Formula & Symmetry & Case & Functional & Remark & Result & expt. \\
\hline
hexagonal WC & P-6m2 & +3% uniaxial strain along [11-20], other dimensions held & GGA-PBEsol & - & density of states within about 0.2 eV of the Fermi level 0.155 states/eV per atom; mean Fermi velocity 5.184 10⁵ m/s; energy relative to the unstrained cell 19.18 meV/atom; uniaxial stress, positive in tension 19.54 GPa & - \\
B8 MgTe & - & +4.5% equibiaxial strain in (0001) & TASK & - & calculated band gap 2.5 eV & unstrained MgTe (phase not stated): band gap = 3.6 eV \\
ordered SnS$_{0.75}$Te$_{0.25}$ & Amm2 & biaxially strained by +1.6% in the (100) plane, cell otherwise fixed & AM05 & - & energy relative to the unstrained cell 4.491 meV/atom; mean in-plane stress, positive in tension 1.625 GPa & - \\
Na$_3$TaSe$_3$Te & Cmc2$_1$ & - & GGA-PBEsol & - & formation energy -0.8 eV/atom & - \\
BaPb$_5$ & P6/mmm & constrained to the BaSn$_5$ lattice & HSE & doubtful & density of states within about 0.2 eV of the Fermi level 0.367 states/eV per atom & - \\
Pd$_4$InSn$_2$Sb & Pmm2 & - & HSE & without LO-TO splitting & highest zone-center phonon 176 cm-1 & - \\
MgPd$_5$Sn & P4/mmm & - & DFT-LDA & - & reflectance at 589 nm 62.34 %; refractive index at 589 nm 2.756; extinction coefficient at 589 nm 3.894; refractive index at 193 nm 1.129; extinction coefficient at 193 nm 1.508 & - \\
CeLi$_2$Zn$_3$ & P6/mmm & - & DFT-LDA & - & magnetic moment 0.1 μB/atom & - \\
MgCd$_3$Zn$_2$Se$_6$ & Cm & -1% equibiaxial strain in (001) & AK13 & - & hole mass (harmonic mean over directions) 0.591 m_e & - \\
Li$_3$AsO$_4$ & P-43n & -1.5% equibiaxial strain in (001) & HSE & - & calculated band gap 6.1 eV & - \\
FeZn$_6$ & Fm-3m & magnetic ordering: ferromagnetic & AM05 & - & magnetic moment 0.2 μB/atom & - \\
C13H17F2N5O2Pt & P-1 & - & SevenNet-0+D3(BJ) (machine-learned potential) & doubtful: it relaxed to a cell whose proportions differ from the given one's by over 8% & formation energy -0.3 eV/atom & - \\
HfAg & P4/nmm & - & r²SCAN & - & elastic constant C13 108.0 GPa; elastic constant C33 159.9 GPa; elastic constant C44 79.37 GPa; Poisson's ratio (Hill average) 0.309; longitudinal speed of sound in a polycrystal 4.058 km/s; transverse speed of sound in a polycrystal 2.134 km/s & - \\
IrCsS2 & R3m & - & HSE & - & lowest optical phonon at the zone centre (negative if imaginary) 64.15 cm⁻¹ & - \\
WS$_2$ & - & atomically thin sheet, ε$_{biax}$ = -1% in plane & DFT-LDA & - & calculated band gap 1.9 eV & - \\
Hg$_2$Cd$_4$S$_2$Te$_3$Se & Cm & constrained to the Hg$_2$Zn$_4$S$_2$Te$_3$Se lattice & r²SCAN & - & mean distance to the nearest neighbour 2.561 Å & - \\
Ti$_2$Co$_2$Al & Immm & - & EAM (force field) & doubtful: it relaxed to a cell whose proportions differ from the given one's by over 8% & volume 15 Å³/atom & - \\
ordered Sn$_{0.25}$Si$_{0.75}$O$_2$ & C2 & - & MACE-MPA-0 (machine-learned potential) & - & shear modulus (Hill average) 22.08 GPa; Young's modulus (Hill average) 53.22 GPa; Poisson's ratio (Hill average) 0.205; longitudinal speed of sound in a polycrystal 4.696 km/s; transverse speed of sound in a polycrystal 2.860 km/s; elastic Debye temperature 366.1 K & - \\
ZnCdGe2P2As2 & C2 & - & B1WC & - & calculated band gap 1.3 eV & - \\
PtTa$_2$S$_4$Se$_2$ & C2/m & -1.2% axial strain in the [010] direction & r2SCAN+D3(BJ) & - & lattice constant a 12.23 Å; lattice constant b 3.267 Å; lattice constant c 9.981 Å; density 7.749 g/cm³; mean distance to the nearest neighbour 2.421 Å; shortest distance from S to its first shell of neighbours 2.326 Å & - \\
Ca$_3$SeO$_6$ & R-3 & - & WC & - & elastic Debye temperature 524.9 K & - \\
Cu2CeK2S4 & C2/m & - & GGA-PBEsol & - & volume 22 Å³/atom & - \\
Co$_4$PtSi$_5$ & P4/m & - & r²SCAN & - & density of states within about 0.2 eV of the Fermi level 0.377 states/eV per atom; spin polarisation near the Fermi level -28.61 %; largest spin moment on one atom 0.638 μB & - \\
CdLa2MnO6 & R3 & R3 order with 57% unlike pairs & GGA-PBEsol & doubtful & hole mass (harmonic mean over directions) 4.766 m_e & - \\
MgLiCuSiSTe$_3$ & P1 & - & SevenNet-0 (machine-learned potential) & - & volume 27 Å³/atom & - \\
ordered Si$_{0.2}$Ge$_{0.8}$ & R-3m & pressure: 4.5 GPa & r²SCAN & - & hole mass (harmonic mean over directions) 0.109 m_e & - \\
orthorhombic MnCoSi & - & +1% equibiaxial strain in (001) & AM05 & - & density of states within about 0.4 eV of the Fermi level 0.716 states/eV per atom; spin polarisation near the Fermi level -21.93 %; largest spin moment on one atom 2.781 μB & unstrained MnCoSi (Pnma): ordered moment = 2.2 μB (for Mn, roughly, in the non-collinear state) \\
Hf$_2$GeSiO$_8$ & P2/m & - & MACE-MPA-0 (machine-learned potential) & - & volume 11 Å³/atom & - \\
Zr3MoCo2Cu2 & P4mm & - & OFR2 & doubtful: it includes the strain energy of another functional's geometry & formation energy 0.0 eV/atom & - \\
MoNiAg2Al6 & Amm2 & at 9 GPa & r2SCAN+SOC & - & density of states within about 0.2 eV of the Fermi level 0.276 states/eV per atom & - \\
CuAgIrBr$_6$ & R3 & -2.4% equibiaxial strain in (0001) & DFT-LDA & doubtful: the smearing may have much effect on the result & magnetic moment 0.1 μB/atom & - \\
Hg5ZnSe5Te & P3 & - & PET-OMat-S (machine-learned potential) & - & shear modulus (Hill average) 14.33 GPa; Young's modulus (Hill average) 38.54 GPa; elastic constant C11 60.51 GPa; elastic constant C12 35.35 GPa; elastic constant C13 26.59 GPa; elastic constant C33 75.22 GPa & - \\